First-principles data

Within r²SCAN+D3(BJ), Sc2Cl2I3Br (P1) is found to have a lowest optical phonon at the zone centre (negative if imaginary) of 44.65 cm⁻¹.
Within PET-OMat-S (machine-learned potential), BeAg2SnS4 (I-4, No. 82) is found to have a volume of 22 Å³ per atom.
Pd (Fm-3m) (+1.6% biaxial strain in the (110) plane) was studied in EAM (force field), where its volume equals 15 Å³ per atom. As measured, unstrained Pd (Fm-3m) has a volume of 14.71 Å³/atom (diffraction).
Sm2ZnAl (P4/mmm, No. 123) was studied in PET-OMat-S (machine-learned potential) (remark: without LO-TO splitting), where its highest zone-center phonon equals 215 cm⁻¹.
Mn2GaC (P6_3/mmc, No. 194) (keeping the Mo2GaC lattice) was studied in DFT-PBEsol (remark: without LO-TO splitting), where its highest zone-center phonon equals 545 cm⁻¹.
Within PET-OMAD-S (machine-learned potential), PdCuZn (I4mm, No. 107) (keeping the PdAuZn lattice) is found to have a lowest optical phonon at the zone centre (negative if imaginary) of 118.6 cm⁻¹.
Within DFT-r2SCAN, SrTe (P6_3/mmc, No. 194) (-1.2% uniaxial strain parallel to [11-20]) is found to have an energy relative to the unstrained cell of 0.843 meV/atom and a uniaxial stress, positive in tension of -0.553 GPa.
ZrNb3S8 (P-3m1, No. 164) was studied in rVV10, where its formation energy equals -1.3 eV per atom.
B2Al4AsSb5 (P3m1) (+6.75% shear strain between [0001] and [1-100]) was studied in vdW-DF3-opt1, where its energy relative to the unstrained cell equals 10.48 meV/atom and its shear stress equals 1.986 GPa.
Within DFT-HSE06, TaNb3C2As2 (P3m1, No. 156) (keeping the TaNb3C2P2 lattice) is found to have a density of states within about 0.2 eV of the Fermi level of 0.256 states/eV per atom.
Sn2Ge2SSe3 (R3m) was studied in revTPSS (remark: doubtful: it relaxed to a cell whose proportions differ from the given one's by over 8%), where its volume equals 24 Å³ per atom.
Ba3NbSn2O9 (P-3m1, No. 164) was studied in DFT-HSE06, where its volume equals 15 Å³ per atom.
Cr2ZnB (P6_3/mmc, No. 194) was studied in PET-OMat-S (machine-learned potential), where its bulk modulus equals 153 GPa.
ordered InP0.4As0.6 (Imm2, No. 44) was studied in r²SCAN+D3(BJ) (remark: doubtful: it includes the strain energy of another functional's geometry), where its formation energy equals -0.4 eV per atom.
Within DFT (LDA), PtGaF6 (C2/m) (remark: doubtful: the average over energy may be far from the value at the Fermi level itself, and can even change the other way) is found to have a density of states within about 0.2 eV of the Fermi level of 0.683 states/eV per atom.
Within B1WC, Pb5SSe3Te (I4mm) (-2.25% uniaxial strain along [001]) is found to have a theoretical band gap of 0.8 eV.
Within DFT-HSE06, Al3AsSb2 (P3m1, No. 156) is found to have a theoretical smallest direct gap of 1.102 eV.
Within DFT-r2SCAN, K2ThPbSeS3 (Pm) is found to have a density of 4.873 g/cm³, a mean distance to the nearest neighbour of 2.937 Å, a lattice constant a of 7.458 Å, a lattice constant b of 4.296 Å, a lattice constant c of 7.764 Å and a β of the conventional cell of 108.4 °.
Within PBEsol+DMFT, Nb2AuC (R-3m) is found to have a largest lasting moment of a d shell in the paramagnet of 0.060 μB, a largest instantaneous moment of a d shell of 1.695 μB and a mass enhancement of the quasiparticles of 1.075.
Within DFT (LDA), RhCuGa2 (I-4m2, No. 119) (keeping the CoCuGa2 lattice) is found to have a theoretical band gap of 0.0 eV.
Within DFT-PBEsol, RbK2TlI4 (P2/m, No. 10) is found to have an elastic Debye temperature of 113.2 K.
Within DFT-r2SCAN, Cu4AlGaS6 (Cm, No. 8) ((001) in-plane biaxial strain of -1.2%) is found to have a lowest optical phonon at the zone centre (negative if imaginary) of 73.15 cm⁻¹.
VRuCoSi3 (R3m, No. 160) ((0001) in-plane biaxial strain of +1%) was studied in DFT-PBEsol, where its theoretical band gap equals 0.0 eV.
MnSe2 (P-3m1, No. 164) (keeping the MnS2 lattice) was studied in r²SCAN+rVV10, where its mean distance to the nearest neighbour equals 2.430 Å and its mean distance from the Se site to its 3 nearest neighbours equals 2.430 Å.
Within DFT-r2SCAN, RuNiCuAl2 (I4mm, No. 107) (+2.4% uniaxial strain parallel to [110]) is found to have a lattice constant a of 2.996 Å, a lattice constant c of 13.98 Å, a density of 7.340 g/cm³, a mean distance to the nearest neighbour of 2.503 Å, a shortest distance from Ni to its first shell of neighbours of 2.481 Å and a longest distance from Ni to its first shell of neighbours of 2.996 Å.
Within DFT-PBEsol, Rb2NaRhF6 (Fm-3m, No. 225) is found to have a shear modulus (Hill average) of 24.90 GPa, a Young's modulus (Hill average) of 63.26 GPa, an elastic constant C11 of 90.49 GPa, an elastic constant C12 of 23.63 GPa and an elastic constant C44 of 20.41 GPa.
InBPAs (Pmm2, No. 25) was studied in DFT-HSE06 (remark: doubtful), where its theoretical smallest direct gap equals 0.671 eV.
MgSc2InN (P4/mmm) was studied in DFT-HSE06, where its volume equals 17 Å³ per atom.
Sn3S4Se2 (C2/m) was studied in DFT (LDA) (remark: doubtful), where its electron effective mass equals 0.30 electron masses.
PtAl6Si2 (P-62m) was studied in MACE-MPA-0 (machine-learned potential), where its lowest optical phonon at the zone centre (negative if imaginary) equals 57.95 cm⁻¹.
Within r²SCAN+rVV10, NTe2O (P-1, No. 2) is found to have a density of states within about 0.4 eV of the Fermi level of 0.213 states/eV per atom.
Within SOGGA, ordered Zr0.5Ti0.5Zn5 (C2/m, No. 12) is found to have a density of states within about 0.4 eV of the Fermi level of 0.412 states/eV per atom and an energy of mixing from TiZn5 and ZrZn5 in the Cmmm structure of 6.182 meV/atom.